Simulation summary

crystal & space group & system & experiment & theory & remark & result \\
\hline
ZrSi$_{3}$C$_{2}$Ge$_{2}$ & Cmm2, #35 & P = 5 GPa & - & r²SCAN & - & average DOS within approximately ±0.2 eV of the Fermi level 0.180 states/eV per atom \\
GaAl$_{6}$SbAs$_{6}$ & Cm, #8 & - & - & r²SCAN & - & mean distance d$_{avg}$ of the 4 nearest atoms from the Sb site 2.623 Å \\
CdZnTe2 & P-4m2 & - & - & GGA-PBE & - & calculated band gap 0.72 eV \\
WPO$_{5}$ & Pnma, #62 & - & WPO5 (Pna21): volume 13.67 Å³/atom (diffraction) & PET-OMAD-S (machine-learned potential) & - & volume 14.2 Å3/atom \\
ordered AlSb$_{0.5}$As$_{0.5}$ & R3m, #160 & - & - & GGA-PBE & - & bulk modulus B$_{0}$ 56 GPa \\
ordered InTe$_{0.5}$Se$_{0.5}$ & - & 2D form & - & SevenNet-l3i5 (machine-learned potential) & without LO-TO splitting & highest Γ-point phonon frequency 194 1/cm \\
Rh & Fd-3m, #227 & - & - & GGA-PBE & - & total magnetic moment per atom 0.53 μB per atom \\
Ca$_{6}$N$_{2}$SbAs & Fm-3m, #225 & - & - & HSE06@PBE & - & calculated band gap 1.57 eV \\
ordered In$_{0.5}$Al$_{0.5}$P & R3m, #160 & (0001) biaxial strain, ε = +1% & - & PET-OMat-S (machine-learned potential) & - & volume 23.9 Å3/atom \\
Ba$_{3}$PbS$_{4}$ & Pm-3m, #221 & - & - & GGA-PBEsol & - & elastic tensor component C$_{44}$ 16.83 GPa; ν$_{VRH}$ 0.273; polycrystalline longitudinal sound velocity 4.043 km s⁻¹; v$_{t}$ (polycrystal) 2.258 km s⁻¹; θ$_{D}$ from the mean sound velocity 239.5 K \\
CrO$_{3}$ & Ama2, #40 & - & optical gap 2.0 eV (crystalline) & HSE & - & calculated band gap 3.36 eV \\
Y2InN3 & P-3m1 & - & - & PET-OMat-S (machine-learned potential) & - & minimum optical phonon frequency ω$_{min}$ at the Γ point (imaginary modes negative) 93.78 1/cm \\
KYCoO$_{3}$ & Imm2, #44 & - & - & MACE-MPA-0 (machine-learned potential) & - & minimum optical phonon frequency ω$_{min}$ at the Γ point (imaginary modes negative) -198.1 1/cm \\
Hf$_{2}$Zr$_{2}$S$_{3}$Se$_{5}$ & P3m1, #156 & - & - & PBE+D3(BJ) & - & a-axis length 3.684 Å; c 23.78 Å; ρ$_{calc}$ 6.121 g/cc; mean NN distance 2.611 Å; minimum first-shell distance around S 2.540 Å; longest S–X distance (X = first-shell neighbor) 2.551 Å \\
MnFe$_{3}$Ni$_{4}$ & I4/mmm, #139 & - & - & GGA-PBE & - & total magnetic moment per atom 1.69 μB per atom \\
NiAs-type NiBi & - & - & - & LDA & without LO-TO splitting & highest Γ-point phonon frequency 227 1/cm \\
LaCuOS & P4/nmm, #129 & (110) biaxial strain, ε = +1.5% & - & GGA-PBE & without LO-TO splitting & highest Γ-point phonon frequency 456 1/cm \\
Ga$_{2}$AlP$_{3}$ & P3m1, #156 & +2% biaxial (0001) strain at constant perpendicular cell length & - & GGA-PBEsol & - & E$_{strained}$ − E$_{unstrained}$ 9.909 meV/atom; average in-plane stress (σ$_{xx}$ + σ$_{yy}$)/2 (tensile > 0) 3.910 GPa \\
ordered GaSe$_{0.5}$S$_{0.5}$ & P6$_{3}$mc, #186 & - & - & PET-MAD-S 1.6+D3(BJ) (machine-learned potential) & - & volume 22.9 Å3/atom \\
AgBr & Fm-3m & on the lattice of AgCl & unstrained AgBr (Fm-3m): highest zone-centre phonon 85 cm⁻¹ (25 K, far-infrared reflection) & GFN1-xTB (tight binding) & without LO-TO splitting & highest Γ-point phonon frequency 121 1/cm \\
AlNbO4 & P-4m2 & at 5 GPa & - & LDA & doubtful & m$_{e}$* 0.70 m0 \\
SbGa$_{4}$P$_{3}$As$_{2}$ & R3m, #160 & - & - & GGA-PBEsol & - & average DOS within approximately ±0.2 eV of the Fermi level 0.240 states/eV per atom \\
TiTaAl$_{2}$ & C2/m, #12 & - & - & MACE-MPA-0 (machine-learned potential) & - & minimum optical phonon frequency ω$_{min}$ at the Γ point (imaginary modes negative) 80.92 1/cm \\
MgSn$_{5}$As$_{4}$ & P-42m, #111 & - & - & rSCAN & doubtful: it includes the strain energy of another functional's geometry & heat of formation 0.14 eV/atom \\